Relaxed structures from a DFT study of Sn on La's site in La2O3 (Ia-3)

They can include metastable forms and reference structures, such as a clean host or a free molecule. Learned potentials proposed many of the starting structures, and made any amorphous part.

A periodic cell (La31O48Sn, charge +1), relaxed in r2SCAN with forces of up to 0.14 eV/Å left:
80
Lattice="0 0 -11.3787 0 11.3787 0 11.3787 0 0" pbc="T T T"
La 8.578 2.45 -11.345
La 2.825 3.151 -11.334
O 9.969 10.031 -10.484
O 4.152 1.47 -10.217
O 7.316 4.21 -10.222
O 1.586 7.216 -10.233
O 10.478 1.41 -10.034
O 1.346 10.48 -9.972
O 1.163 4.152 -9.911
O 6.864 7.298 -9.936
O 4.444 9.796 -9.937
O 7.216 1.149 -9.795
O 4.227 4.523 -9.79
O 9.937 6.929 -9.799
La 5.714 2.853 -8.863
La 0.037 8.579 -8.931
La 3.15 0.049 -8.555
La 8.928 11.335 -8.583
La 2.518 5.714 -8.529
La 8.218 5.714 -8.543
La 0.046 2.827 -8.228
La 5.67 8.544 -8.22
O 9.934 4.512 -7.304
O 4.218 6.87 -7.266
O 7.165 10.226 -7.314
O 1.466 1.162 -7.229
O 4.522 1.592 -7.154
O 6.87 4.114 -7.163
O 1.159 7.314 -7.17
O 10.233 9.795 -7.217
O 9.791 1.443 -6.936
O 1.592 4.227 -6.858
O 7.26 7.16 -6.867
O 4.074 9.935 -6.87
La 11.374 0.002 -5.688
La 2.849 2.516 -5.668
La 8.543 3.16 -5.711
La 5.684 5.685 -5.697
La 11.375 5.692 -5.695
La 2.838 8.219 -5.667
La 8.527 8.86 -5.723
La 5.685 11.375 -5.688
O 7.298 1.443 -4.519
O 4.111 4.216 -4.512
O 9.781 7.152 -4.522
O 1.583 9.937 -4.453
O 1.147 1.585 -4.165
O 10.223 4.069 -4.215
O 4.511 7.258 -4.222
O 6.859 9.782 -4.229
O 9.908 10.211 -4.151
O 4.211 1.158 -4.066
O 7.157 4.513 -4.123
O 1.441 6.863 -4.084
La 5.714 2.838 -3.162
La 11.337 8.549 -3.154
La 8.857 5.658 -2.852
La 2.45 0.037 -2.802
La 3.158 5.67 -2.838
La 8.225 11.336 -2.832
La 11.334 2.797 -2.454
La 5.655 8.527 -2.521
O 1.441 4.445 -1.587
O 7.149 6.86 -1.597
O 4.162 10.234 -1.585
O 10.209 7.229 -1.473
O 10.03 0.896 -1.411
O 6.928 1.58 -1.445
O 4.509 4.078 -1.447
O 0.898 9.97 -1.35
O 4.064 7.165 -1.156
O 7.228 9.906 -1.17
O 9.793 4.163 -1.147
O 1.408 1.347 -0.901
Sn -0.001 0 -0.002
La 0.001 5.692 -0.005
La 5.692 5.686 -0.004
La 8.549 8.226 -0.043
La 2.797 8.927 -0.045
La 5.691 11.376 0

A periodic cell (La31O48Sn, charge -1), relaxed in r2SCAN with forces of up to 0.27 eV/Å left:
80
Lattice="0 0 -11.3787 0 11.3787 0 11.3787 0 0" pbc="T T T"
La 2.845 3.15 -11.369
La 0.019 5.681 -11.366
La 8.544 8.207 -11.356
O 4.104 1.449 -10.207
O 7.267 4.211 -10.239
O 1.609 7.167 -10.209
O 9.639 9.767 -10.018
O 1.193 4.108 -9.9
O 6.848 7.242 -9.911
O 4.525 9.763 -9.91
O 1.464 10.261 -9.903
O 7.118 1.127 -9.804
O 4.231 4.517 -9.793
O 9.945 6.801 -9.771
O 10.001 1.835 -9.748
La 5.705 2.828 -8.88
La 11.355 8.558 -8.878
La 8.895 0.037 -8.56
La 3.17 0.002 -8.547
La 2.527 5.697 -8.528
La 8.222 5.651 -8.543
La 11.368 2.849 -8.198
La 5.723 8.536 -8.207
O 1.479 1.145 -7.278
O 4.252 6.851 -7.274
O 7.168 10.228 -7.271
O 4.528 1.574 -7.17
O 9.923 4.54 -7.239
O 1.172 7.29 -7.154
O 6.864 4.081 -7.149
O 10.274 9.8 -7.117
O 7.299 7.137 -6.857
O 4.103 9.91 -6.861
O 9.829 1.467 -6.759
O 1.617 4.249 -6.829
La 0.015 0.004 -5.673
La 2.854 2.513 -5.7
La 8.557 3.17 -5.658
La 0.013 5.701 -5.692
La 5.71 5.678 -5.691
La 2.852 8.201 -5.692
La 8.556 8.87 -5.705
La 5.703 11.371 -5.707
O 7.256 1.457 -4.548
O 4.116 4.22 -4.535
O 9.809 7.165 -4.52
O 1.61 9.903 -4.51
O 6.845 9.766 -4.258
O 1.204 1.584 -4.226
O 10.252 4.133 -4.22
O 4.536 7.259 -4.236
O 4.24 1.153 -4.12
O 7.167 4.529 -4.091
O 1.468 6.855 -4.091
O 9.926 10.202 -4.104
La 5.695 2.832 -3.174
La 11.373 8.539 -3.164
La 2.562 11.373 -2.863
La 8.21 0.005 -2.848
La 3.181 5.673 -2.847
La 8.886 5.696 -2.831
La 0.016 2.844 -2.522
La 5.714 8.516 -2.529
O 9.749 1.418 -1.876
O 1.5 4.533 -1.554
O 7.155 6.828 -1.592
O 4.248 10.187 -1.6
O 6.771 1.543 -1.475
O 4.526 4.089 -1.464
O 10.245 7.287 -1.452
O 1.211 9.781 -1.452
O 1.637 1.39 -1.151
O 4.118 7.129 -1.172
O 7.277 9.892 -1.162
O 9.818 4.282 -1.137
Sn 0.238 11.231 -0.109
La 8.568 2.498 -0.037
La 5.704 5.665 -0.004
La 2.895 8.824 -0.005
La 5.708 11.365 0.001

A periodic cell (La31O48Sn, charge -3), relaxed in r2SCAN:
80
Lattice="0 0 -11.3787 0 11.3787 0 11.3787 0 0" pbc="T T T"
La 8.527 8.215 -11.359
La 5.718 11.373 -11.366
La 2.797 3.123 -11.314
La 2.858 8.83 -11.349
Sn 0.48 0.481 -10.896
O 4.206 1.495 -10.227
O 7.277 4.214 -10.237
O 1.589 7.144 -10.213
O 1.155 4.207 -9.885
O 6.814 7.235 -9.914
O 4.585 9.819 -9.893
O 7.145 1.167 -9.79
O 10.042 1.757 -9.838
O 4.232 4.531 -9.759
O 9.909 6.766 -9.806
O 9.394 9.665 -9.831
O 1.548 10.035 -9.613
La 5.712 2.84 -8.871
La 11.304 8.554 -8.865
La 3.125 0.067 -8.582
La 8.828 0.029 -8.521
La 2.509 5.714 -8.539
La 8.213 5.664 -8.546
La 0.068 2.796 -8.258
La 5.708 8.562 -8.205
O 9.909 4.54 -7.269
O 4.244 6.861 -7.274
O 1.494 1.153 -7.173
O 1.139 7.274 -7.165
O 7.135 10.246 -7.234
O 4.531 1.622 -7.146
O 6.86 4.104 -7.136
O 10.243 9.798 -7.071
O 9.818 1.487 -6.798
O 1.619 4.232 -6.849
O 7.284 7.15 -6.849
O 4.111 9.909 -6.835
La 5.656 -0.001 -5.69
La 11.373 0.014 -5.663
La 2.839 2.509 -5.666
La 8.561 3.175 -5.672
La 5.698 5.697 -5.681
La 11.373 5.688 -5.723
La 2.83 8.212 -5.715
La 8.538 8.87 -5.678
O 7.24 1.465 -4.564
O 9.771 7.136 -4.556
O 1.574 9.91 -4.612
O 4.102 4.244 -4.518
O 1.166 1.587 -4.234
O 10.243 4.144 -4.243
O 4.528 7.284 -4.23
O 6.823 9.773 -4.244
O 4.212 1.14 -4.102
O 7.147 4.529 -4.095
O 1.463 6.814 -4.143
O 9.899 10.21 -4.092
La 5.663 2.83 -3.168
La 0.019 8.528 -3.162
La 8.217 0.019 -2.85
La 3.171 5.71 -2.817
La 8.868 5.702 -2.841
La 2.513 11.304 -2.822
La 0.029 2.859 -2.55
La 5.699 8.54 -2.509
O 9.668 1.545 -1.979
O 1.545 9.397 -1.713
O 1.485 4.582 -1.561
O 7.133 6.823 -1.606
O 4.307 10.244 -1.581
O 6.768 1.573 -1.471
O 4.54 4.111 -1.474
O 10.207 7.288 -1.481
O 1.755 1.544 -1.337
O 7.289 9.898 -1.17
O 9.794 4.308 -1.136
O 4.143 7.136 -1.133
La 8.553 2.513 -0.075
La 0.013 5.717 -0.007
La 5.687 5.654 -0.005

A periodic cell (La31O48Sn, charge -2, atomic moments summing to 0.5 μB), relaxed in r2SCAN:
80
Lattice="0 0 -11.3787 0 11.3787 0 11.3787 0 0" pbc="T T T"
La 8.54 8.225 -11.355
La 2.852 8.837 -11.368
La 5.705 11.375 -11.373
La 2.817 3.151 -11.344
Sn 0.343 0.345 -11.036
O 4.156 1.48 -10.226
O 7.27 4.229 -10.226
O 1.588 7.138 -10.216
O 9.548 9.754 -9.951
O 10.1 1.697 -9.865
O 1.153 4.157 -9.9
O 6.832 7.259 -9.91
O 4.567 9.813 -9.896
O 7.139 1.164 -9.791
O 4.231 4.534 -9.779
O 9.909 6.79 -9.799
O 1.517 10.097 -9.68
La 5.701 2.839 -8.87
La 11.329 8.546 -8.86
La 3.15 0.033 -8.56
La 8.837 0.01 -8.526
La 2.508 5.7 -8.54
La 8.209 5.677 -8.54
La 0.034 2.818 -8.228
La 5.699 8.55 -8.203
O 9.918 4.534 -7.272
O 4.237 6.855 -7.274
O 1.479 1.154 -7.222
O 7.141 10.229 -7.247
O 4.534 1.6 -7.148
O 6.855 4.107 -7.141
O 1.154 7.27 -7.15
O 10.235 9.796 -7.089
O 9.812 1.483 -6.813
O 1.6 4.231 -6.845
O 7.28 7.151 -6.844
O 4.108 9.919 -6.845
La 11.375 0.006 -5.672
La 2.839 2.508 -5.677
La 8.55 3.176 -5.68
La 5.694 5.696 -5.684
La 11.376 5.695 -5.701
La 2.84 8.21 -5.702
La 8.546 8.869 -5.675
La 5.678 11.376 -5.683
O 1.581 9.91 -4.589
O 7.258 1.469 -4.546
O 4.106 4.237 -4.524
O 9.782 7.143 -4.538
O 1.164 1.588 -4.239
O 10.228 4.133 -4.238
O 4.534 7.281 -4.228
O 6.84 9.782 -4.236
O 4.229 1.154 -4.108
O 7.15 4.536 -4.098
O 1.469 6.833 -4.121
O 9.911 10.217 -4.086
La 5.677 2.84 -3.168
La 0.024 8.541 -3.154
La 8.225 0.024 -2.839
La 3.175 5.698 -2.829
La 8.867 5.704 -2.832
La 2.519 11.329 -2.833
La 0.009 2.852 -2.542
La 5.703 8.547 -2.511
O 9.753 1.428 -1.829
O 1.483 4.567 -1.566
O 7.142 6.84 -1.597
O 1.429 9.548 -1.626
O 4.289 10.235 -1.584
O 6.79 1.581 -1.468
O 4.534 4.108 -1.459
O 10.216 7.293 -1.469
O 1.696 1.516 -1.28
O 4.132 7.141 -1.15
O 7.292 9.911 -1.162
O 9.794 4.29 -1.144
La 8.546 2.52 -0.05
La 0.005 5.706 -0.004
La 5.695 5.679 -0.003

A periodic cell (La31O48Sn, atomic moments summing to 0.8 μB), relaxed in r2SCAN with forces of up to 0.16 eV/Å left:
80
Lattice="0 0 -11.3787 0 11.3787 0 11.3787 0 0" pbc="T T T"
La 5.688 -0.001 -11.377
La 8.571 2.464 -11.373
La 2.824 3.167 -11.358
O 9.851 9.958 -10.325
O 4.128 1.476 -10.22
O 7.293 4.216 -10.231
O 1.586 7.182 -10.226
O 10.324 1.528 -9.961
O 1.162 4.133 -9.903
O 6.855 7.282 -9.929
O 4.499 9.797 -9.926
O 1.418 10.323 -9.853
O 7.181 1.155 -9.795
O 4.226 4.532 -9.788
O 9.923 6.873 -9.803
La 5.703 2.853 -8.868
La 0.008 8.572 -8.914
La 3.165 0.023 -8.554
La 8.913 11.365 -8.575
La 2.514 5.706 -8.525
La 8.209 5.694 -8.545
La 0.023 2.826 -8.215
La 5.686 8.547 -8.213
O 9.927 4.521 -7.289
O 4.227 6.863 -7.273
O 7.161 10.23 -7.295
O 1.474 1.162 -7.249
O 4.53 1.592 -7.155
O 6.861 4.106 -7.158
O 1.149 7.292 -7.166
O 10.224 9.793 -7.18
O 9.794 1.456 -6.878
O 7.268 7.153 -6.864
O 4.089 9.925 -6.859
O 1.592 4.227 -6.848
La -0.001 0.003 -5.692
La 5.688 0 -5.693
La 2.855 2.512 -5.677
La 8.543 3.171 -5.696
La 5.688 5.686 -5.691
La 11.377 5.69 -5.691
La 2.831 8.206 -5.687
La 8.52 8.865 -5.707
O 7.287 1.451 -4.525
O 4.103 4.226 -4.518
O 9.785 7.154 -4.536
O 1.578 9.922 -4.507
O 1.153 1.586 -4.2
O 10.227 4.086 -4.219
O 4.516 7.27 -4.229
O 6.845 9.788 -4.228
O 4.215 1.149 -4.087
O 7.152 4.517 -4.111
O 1.45 6.855 -4.094
O 9.906 10.214 -4.137
La 5.692 2.835 -3.175
La 11.355 8.549 -3.165
La 8.864 5.675 -2.861
La 2.462 0.01 -2.809
La 3.17 5.687 -2.833
La 8.217 11.354 -2.831
La 11.363 2.807 -2.469
La 5.676 8.519 -2.515
O 1.453 4.502 -1.586
O 7.153 6.844 -1.592
O 4.2 10.226 -1.59
O 9.96 1.052 -1.529
O 6.873 1.577 -1.461
O 4.519 4.089 -1.456
O 10.213 7.245 -1.475
O 1.05 9.854 -1.422
O 9.79 4.2 -1.156
O 4.084 7.164 -1.152
O 7.245 9.906 -1.166
O 1.525 1.42 -1.057
Sn -0.001 0 0.001
La 0.004 5.688 -0.004
La 5.685 5.688 -0.006
La 8.548 8.217 -0.024
La 2.804 8.914 -0.018

A periodic cell (La31O48Sn, charge +1), relaxed in r2SCAN with forces of up to 0.15 eV/Å left:
80
Lattice="0 0 -11.3787 0 11.3787 0 11.3787 0 0" pbc="T T T"
La 5.681 0.025 -11.357
La 2.812 3.168 -11.361
La 8.544 8.232 -11.362
La 0.058 0.06 -11.335
La 2.875 8.915 -11.335
O 7.265 4.229 -10.211
O 1.599 7.199 -10.199
O 9.871 9.944 -10.209
O 3.846 1.344 -10.018
O 10.211 1.606 -9.907
O 1.145 4.125 -9.922
O 6.814 7.314 -9.918
O 7.132 1.175 -9.794
O 4.216 4.497 -9.791
O 9.918 6.885 -9.771
O 4.489 9.959 -9.81
O 1.666 10.383 -9.616
La 0.043 8.562 -8.851
La 5.665 2.827 -8.847
La 2.514 5.688 -8.534
La 8.204 5.692 -8.534
Sn 3.199 11.377 -8.535
La 8.871 11.377 -8.538
La 0.046 2.817 -8.22
La 5.669 8.553 -8.228
O 1.668 1 -7.458
O 4.493 1.419 -7.264
O 9.918 4.494 -7.304
O 4.217 6.883 -7.282
O 7.13 10.209 -7.274
O 6.816 4.06 -7.158
O 1.145 7.255 -7.15
O 10.211 9.776 -7.165
O 3.847 10.033 -7.054
O 9.869 1.436 -6.865
O 1.596 4.182 -6.866
O 7.26 7.15 -6.859
La 2.882 2.464 -5.741
La 8.548 3.154 -5.707
La 5.681 5.694 -5.696
La 11.37 5.667 -5.693
La 2.81 8.212 -5.711
La 8.533 8.855 -5.689
La 0.056 11.32 -5.737
La 5.676 11.357 -5.709
O 7.252 1.433 -4.572
O 4.092 4.209 -4.549
O 9.8 7.152 -4.524
O 1.593 9.897 -4.494
O 1.18 1.572 -4.306
O 10.205 4.094 -4.238
O 4.513 7.293 -4.239
O 6.841 9.793 -4.226
O 4.23 1.142 -4.141
O 7.148 4.516 -4.121
O 1.457 6.847 -4.122
O 9.942 10.225 -4.129
La 5.682 2.844 -3.192
La 0.004 8.528 -3.152
La 8.216 0.003 -2.847
La 3.161 5.694 -2.845
La 8.85 5.689 -2.85
La 2.521 11.372 -2.847
La 0.001 2.845 -2.542
La 5.679 8.537 -2.504
O 9.943 1.151 -1.566
O 1.457 4.527 -1.577
O 7.149 6.864 -1.573
O 6.837 1.585 -1.47
O 4.51 4.086 -1.46
O 10.198 7.285 -1.455
O 4.233 10.239 -1.544
O 1.174 9.804 -1.388
O 1.597 1.48 -1.203
O 9.803 4.229 -1.169
O 4.097 7.172 -1.14
O 7.252 9.948 -1.126
La 8.532 2.52 -0.01
La -0.001 5.716 -0.003
La 5.682 5.678 -0.002

A periodic cell (La31O48Sn, charge -1), relaxed in r2SCAN with forces of up to 0.23 eV/Å left:
80
Lattice="0 0 -11.3787 0 11.3787 0 11.3787 0 0" pbc="T T T"
La 5.684 5.679 -11.374
O 4.059 1.398 -10.28
O 7.281 4.228 -10.229
O 1.577 7.166 -10.248
O 9.819 9.911 -10.244
O 10.205 1.586 -9.947
O 1.152 4.114 -9.937
O 6.849 7.274 -9.925
O 4.482 9.787 -9.918
O 1.519 10.265 -9.877
O 7.141 1.144 -9.813
O 4.215 4.501 -9.801
O 9.935 6.871 -9.789
La 5.671 2.813 -8.853
La 0.025 8.555 -8.877
Sn 3.184 11.249 -8.795
La 2.507 5.692 -8.551
La 8.865 11.376 -8.555
La 8.202 5.699 -8.539
La 11.363 2.853 -8.214
La 5.675 8.544 -8.162
O 9.913 4.551 -7.271
O 4.218 6.806 -7.296
O 7.183 10.221 -7.305
O 1.311 1.31 -7.175
O 6.885 4.143 -7.191
O 1.14 7.28 -7.178
O 10.227 9.792 -7.179
O 4.738 1.828 -6.977
O 9.725 1.462 -6.871
O 1.596 4.268 -6.866
O 7.26 7.157 -6.852
O 4.32 9.721 -6.6
La 2.833 2.48 -5.754
La 0.014 0.025 -5.725
La 5.68 0.018 -5.735
La 8.514 3.175 -5.707
La 0.003 5.691 -5.702
La 5.666 5.656 -5.711
La 2.853 8.197 -5.689
La 8.53 8.872 -5.702
O 7.3 1.473 -4.495
O 4.081 4.214 -4.521
O 9.784 7.153 -4.544
O 1.572 9.91 -4.539
O 1.153 1.563 -4.191
O 10.209 4.103 -4.241
O 4.529 7.226 -4.219
O 6.886 9.788 -4.218
O 4.219 1.137 -4.089
O 7.133 4.525 -4.114
O 1.446 6.838 -4.087
O 9.911 10.22 -4.116
La 5.669 2.826 -3.192
La 11.365 8.539 -3.195
La 3.168 5.664 -2.858
La 8.852 5.689 -2.869
La 2.512 11.374 -2.871
La 8.204 11.373 -2.86
La 5.7 8.515 -2.55
La 11.377 2.846 -2.537
O 9.912 1.171 -1.601
O 1.451 4.523 -1.583
O 7.152 6.835 -1.587
O 4.235 10.188 -1.604
O 6.834 1.575 -1.462
O 4.523 4.09 -1.461
O 10.207 7.269 -1.474
O 1.148 9.782 -1.484
O 1.572 1.462 -1.174
O 9.774 4.233 -1.173
O 4.107 7.133 -1.173
O 7.274 9.9 -1.161
La 2.838 8.84 -0.06
La 11.374 0.02 -0.03
La 8.519 2.517 -0.011
La 2.831 3.158 -0.002
La 11.368 5.685 -0.007
La 8.533 8.197 -0.003
La 5.693 11.37 -0.021

A periodic cell (La31O48Sn, atomic moments summing to 0.8 μB), relaxed in r2SCAN with forces of up to 0.12 eV/Å left:
80
Lattice="0 0 -11.3787 0 11.3787 0 11.3787 0 0" pbc="T T T"
La 0.021 0.03 -11.372
La 5.672 0.001 -11.371
La 2.83 3.159 -11.369
O 7.279 4.232 -10.229
O 1.581 7.169 -10.225
O 9.834 9.925 -10.226
O 3.981 1.381 -10.136
O 10.213 1.59 -9.925
O 1.152 4.114 -9.933
O 6.833 7.291 -9.925
O 4.479 9.831 -9.893
O 7.142 1.155 -9.806
O 4.217 4.512 -9.8
O 9.925 6.874 -9.795
O 1.564 10.302 -9.72
La 0.022 8.546 -8.864
La 5.667 2.821 -8.844
Sn 3.154 11.291 -8.634
La 2.514 5.687 -8.547
La 8.208 5.692 -8.54
La 8.866 11.375 -8.545
La 0.036 2.816 -8.224
La 5.668 8.549 -8.219
O 1.546 1.091 -7.362
O 9.93 4.511 -7.298
O 4.218 6.858 -7.289
O 7.144 10.213 -7.288
O 6.872 4.124 -7.182
O 1.146 7.261 -7.163
O 10.213 9.779 -7.175
O 4.688 1.722 -7.031
O 9.829 1.445 -6.868
O 1.594 4.21 -6.874
O 7.258 7.158 -6.861
O 4.008 9.965 -6.936
La 5.663 0.011 -5.726
La 2.872 2.48 -5.738
La 8.532 3.161 -5.718
La 5.683 5.678 -5.707
La 11.377 5.672 -5.7
La 2.829 8.208 -5.716
La 8.529 8.86 -5.699
La 0.044 11.346 -5.734
O 7.28 1.449 -4.536
O 4.091 4.22 -4.533
O 9.793 7.147 -4.537
O 1.59 9.897 -4.519
O 1.155 1.56 -4.262
O 10.204 4.093 -4.245
O 4.519 7.279 -4.246
O 6.856 9.788 -4.23
O 4.216 1.135 -4.099
O 7.145 4.518 -4.124
O 1.458 6.847 -4.12
O 9.928 10.219 -4.128
La 5.678 2.831 -3.196
La 11.372 8.529 -3.179
La 3.165 5.68 -2.858
La 8.85 5.685 -2.861
La 2.508 11.374 -2.853
La 8.203 11.372 -2.857
La 11.377 2.838 -2.543
La 5.685 8.534 -2.527
O 9.926 1.152 -1.583
O 1.457 4.519 -1.588
O 7.148 6.852 -1.589
O 4.221 10.213 -1.577
O 6.835 1.578 -1.466
O 4.518 4.085 -1.464
O 10.203 7.273 -1.471
O 1.151 9.789 -1.435
O 1.582 1.47 -1.184
O 9.791 4.222 -1.18
O 4.097 7.15 -1.167
O 7.256 9.924 -1.146
La 8.525 2.516 -0.01
La 5.685 5.676 -0.006
La 11.371 5.691 -0.014
La 8.533 8.214 -0.002
La 2.851 8.865 -0.01

A periodic cell (La31O48Sn, charge -1), relaxed in r2SCAN with forces of up to 0.21 eV/Å left:
80
Lattice="0 0 -11.3787 0 11.3787 0 11.3787 0 0" pbc="T T T"
La 8.508 2.521 -11.372
La 2.815 3.143 -11.37
La 5.649 5.675 -11.377
La 8.511 8.178 -11.36
La 5.684 11.36 -11.371
La 2.789 8.876 -11.334
O 1.553 7.09 -10.254
O 4.078 1.448 -10.228
O 7.239 4.207 -10.223
O 9.494 9.718 -9.963
O 10.145 1.674 -9.919
O 1.157 4.078 -9.918
O 6.811 7.222 -9.912
O 4.591 9.79 -9.911
O 7.115 1.163 -9.788
O 4.189 4.499 -9.799
O 9.883 6.734 -9.826
O 1.616 9.96 -9.533
La 5.659 2.823 -8.86
La 11.318 8.536 -8.872
La 2.486 5.68 -8.544
La 8.183 5.66 -8.537
La 3.156 11.338 -8.524
La 8.844 11.373 -8.542
La 11.366 2.818 -8.212
La 5.705 8.529 -8.201
O 1.459 1.155 -7.26
O 9.899 4.507 -7.273
O 4.215 6.837 -7.288
O 6.826 4.083 -7.15
O 1.119 7.236 -7.159
O 7.143 10.225 -7.24
O 4.529 1.585 -7.125
O 10.226 9.791 -7.092
O 9.805 1.465 -6.82
O 1.578 4.215 -6.848
O 7.271 7.137 -6.841
O 4.119 9.895 -6.828
La 2.83 2.5 -5.682
La 8.52 3.155 -5.696
La 5.669 5.679 -5.692
La 11.359 5.677 -5.701
La 2.817 8.187 -5.718
La 8.53 8.859 -5.68
La 5.677 11.364 -5.675
La 11.371 11.368 -5.69
O 7.273 1.443 -4.513
O 4.086 4.22 -4.523
O 9.775 7.137 -4.533
O 1.591 9.908 -4.55
O 1.155 1.581 -4.21
O 10.193 4.093 -4.235
O 4.504 7.269 -4.234
O 6.843 9.781 -4.205
O 4.214 1.148 -4.087
O 7.129 4.511 -4.112
O 1.445 6.829 -4.114
O 9.908 10.209 -4.084
La 5.673 2.827 -3.169
La 11.375 8.525 -3.155
La 8.833 5.688 -2.854
La 3.153 5.688 -2.84
La 2.493 11.338 -2.826
La 8.198 11.345 -2.829
La 11.361 2.86 -2.546
La 5.655 8.521 -2.501
O 9.947 1.145 -1.587
O 1.449 4.497 -1.608
O 7.101 6.812 -1.601
O 4.226 10.227 -1.577
O 6.85 1.569 -1.475
O 4.499 4.077 -1.46
O 10.201 7.249 -1.475
O 1.247 9.719 -1.541
O 9.76 4.211 -1.192
O 7.254 9.891 -1.171
O 1.488 1.439 -1.135
O 4.073 7.142 -1.148
Sn 11.325 0.182 -0.169
La 11.356 5.669 -0.004

A periodic cell (La31O48Sn, charge -1), relaxed in r2SCAN with forces of up to 0.20 eV/Å left:
80
Lattice="0 0 -11.3787 0 11.3787 0 11.3787 0 0" pbc="T T T"
La 5.703 0.003 -11.374
Sn 11.239 0.03 -11.351
La 2.841 8.87 -11.371
O 4.117 1.47 -10.217
O 7.284 4.224 -10.223
O 1.588 7.14 -10.22
O 9.684 9.865 -10.116
O 10.286 1.518 -9.979
O 1.162 4.098 -9.922
O 6.852 7.265 -9.926
O 4.571 9.818 -9.902
O 7.173 1.179 -9.79
O 4.234 4.527 -9.794
O 9.916 6.827 -9.81
O 1.484 10.175 -9.727
La 5.692 2.843 -8.868
La 11.371 8.557 -8.881
La 3.166 11.374 -8.552
La 2.513 5.687 -8.548
La 8.211 5.687 -8.545
La 8.855 11.37 -8.527
La 0.017 2.827 -8.226
La 5.697 8.534 -8.214
O 1.468 1.171 -7.275
O 9.922 4.51 -7.297
O 4.232 6.842 -7.288
O 7.15 10.217 -7.27
O 6.854 4.102 -7.156
O 1.154 7.261 -7.167
O 4.534 1.591 -7.147
O 10.217 9.791 -7.134
O 9.799 1.478 -6.868
O 1.584 4.209 -6.867
O 7.277 7.147 -6.857
O 4.108 9.908 -6.861
La 2.841 2.5 -5.68
La 8.538 3.171 -5.692
La 5.69 5.686 -5.694
La 11.376 5.678 -5.705
La 2.837 8.198 -5.711
La 8.536 8.857 -5.687
La 0.002 11.377 -5.694
La 5.677 11.369 -5.688
O 9.775 7.125 -4.553
O 1.579 9.918 -4.604
O 7.271 1.456 -4.54
O 4.097 4.228 -4.532
O 1.153 1.574 -4.232
O 10.219 4.097 -4.236
O 4.531 7.278 -4.236
O 6.848 9.785 -4.232
O 4.221 1.144 -4.105
O 7.145 4.519 -4.108
O 1.461 6.826 -4.139
O 9.91 10.225 -4.114
La 5.677 2.833 -3.179
La 0.014 8.527 -3.185
La 8.218 -0.001 -2.842
La 3.172 5.708 -2.843
La 8.863 5.681 -2.848
La 2.495 11.338 -2.81
La 0.016 2.827 -2.506
La 5.691 8.538 -2.515
O 9.846 1.259 -1.652
O 1.472 4.551 -1.587
O 7.149 6.843 -1.598
O 1.407 9.539 -1.644
O 4.283 10.249 -1.577
O 6.84 1.6 -1.462
O 4.527 4.105 -1.474
O 10.215 7.263 -1.479
O 1.619 1.493 -1.202
O 4.127 7.149 -1.153
O 7.283 9.915 -1.167
O 9.795 4.241 -1.149
La 8.546 2.511 -0.021
La 2.836 3.157 -0.013
La 0.011 5.7 -0.01
La 5.692 5.682 -0.008
La 8.546 8.21 -0.009

A periodic cell (La31O48Sn, charge -2, atomic moments summing to 0.5 μB), relaxed in r2SCAN with forces of up to 0.13 eV/Å left:
80
Lattice="0 0 -11.3787 0 11.3787 0 11.3787 0 0" pbc="T T T"
La 11.375 5.694 -11.374
La 2.859 8.829 -11.365
La 5.702 11.362 -11.373
La 2.798 3.132 -11.336
La 8.531 8.217 -11.349
Sn 0.395 0.282 -11.106
O 4.138 1.464 -10.225
O 7.246 4.221 -10.225
O 1.58 7.135 -10.216
O 1.152 4.152 -9.891
O 6.817 7.247 -9.908
O 9.523 9.738 -9.924
O 4.553 9.798 -9.894
O 7.104 1.143 -9.789
O 9.97 1.809 -9.782
O 4.207 4.515 -9.78
O 9.908 6.781 -9.789
O 1.506 10.087 -9.729
La 5.688 2.829 -8.872
La 11.318 8.544 -8.864
La 3.127 0.024 -8.565
La 8.842 0.031 -8.527
La 2.498 5.7 -8.533
La 8.199 5.662 -8.541
La 0.01 2.809 -8.235
La 5.702 8.545 -8.197
O 9.91 4.535 -7.258
O 4.235 6.85 -7.275
O 1.472 1.142 -7.221
O 4.516 1.589 -7.158
O 7.136 10.232 -7.245
O 6.848 4.092 -7.14
O 1.143 7.273 -7.149
O 10.245 9.795 -7.084
O 4.091 9.915 -6.85
O 9.814 1.476 -6.771
O 1.597 4.237 -6.837
O 7.286 7.144 -6.841
La 11.373 0.004 -5.665
La 2.834 2.509 -5.685
La 8.547 3.174 -5.666
La 5.689 5.69 -5.683
La 11.367 5.699 -5.694
La 2.834 8.2 -5.7
La 8.542 8.874 -5.677
La 5.673 11.373 -5.688
O 1.586 9.899 -4.56
O 7.25 1.461 -4.543
O 4.098 4.231 -4.524
O 9.787 7.162 -4.522
O 1.172 1.588 -4.233
O 10.224 4.138 -4.229
O 4.523 7.272 -4.229
O 6.832 9.776 -4.236
O 4.227 1.158 -4.113
O 7.147 4.536 -4.092
O 1.455 6.844 -4.098
O 9.908 10.212 -4.082
La 5.675 2.835 -3.167
La 0.014 8.564 -3.126
La 2.529 11.323 -2.852
La 8.216 0.014 -2.83
La 3.163 5.683 -2.829
La 8.865 5.709 -2.827
La 11.377 2.853 -2.542
La 5.7 8.529 -2.512
O 9.74 1.439 -1.839
O 1.474 4.541 -1.559
O 7.133 6.829 -1.588
O 4.278 10.21 -1.593
O 6.768 1.558 -1.473
O 4.51 4.086 -1.453
O 10.22 7.295 -1.458
O 1.366 9.663 -1.535
O 1.667 1.462 -1.268
O 4.114 7.126 -1.16
O 7.28 9.897 -1.162
O 9.784 4.293 -1.143
La 8.527 2.52 -0.048
La 5.681 5.664 0.001
